DFT results

NbNi15Sb4 (P4/mmm)
functional: DFT (r2SCAN)
mean atomic volume: 12.5 Å³/atom

CuCrBaAs2 (I-4m2, tetragonal)
functional: DFT (r2SCAN)
mean atomic volume: 22.1 Å³/atom

AuKSe5 (Ibam, orthorhombic)
functional: r2SCAN+rVV10
mean atomic volume: 28.3 Å³/atom
expt.: volume 28.57 Å³/atom (diffraction)

CaTi2O10P2 (Fdd2, orthorhombic)
functional: DFT (r2SCAN)
mean atomic volume: 11.4 Å³/atom

Ti5Zr (P-62m, hexagonal)
functional: DFT (r2SCAN)
mean atomic volume: 18.4 Å³/atom

FeMn4O8 (C2/m, monoclinic)
functional: r2SCAN+U
mean atomic volume: 11.7 Å³/atom

In4La2CaBa (R-3m, rhombohedral)
functional: DFT (r2SCAN)
mean atomic volume: 32.3 Å³/atom

LiGeSbF6 (P3, trigonal)
functional: r2SCAN+rVV10
mean atomic volume: 13.7 Å³/atom

C3H9ClN4O7 (P-1)
functional: r2SCAN+rVV10
mean atomic volume: 9.5 Å³/atom
expt.: volume 9.92 Å³/atom (100 K, diffraction)

Ca5Pd6In (Immm)
functional: DFT (r2SCAN)
mean atomic volume: 20.7 Å³/atom

NiBiNaO4 (Imma, orthorhombic)
functional: r2SCAN+U
mean atomic volume: 13.2 Å³/atom

W2BaO6 (C2/m, monoclinic)
functional: r2SCAN+U
mean atomic volume: 15.7 Å³/atom

BaMoTeO5F2 (P21/c)
functional: DFT (r2SCAN)
mean atomic volume: 15.3 Å³/atom
expt.: volume 15.20 Å³/atom (293 K, diffraction)

Al3In3Y2 (Pmmm, orthorhombic)
functional: DFT (r2SCAN)
mean atomic volume: 21.8 Å³/atom

Mg30ZnCoO32 (P4/mmm)
functional: r2SCAN+U
mean atomic volume: 9.3 Å³/atom

CsNaFe2I8 (P-3)
functional: r2SCAN+U+rVV10
mean atomic volume: 40.8 Å³/atom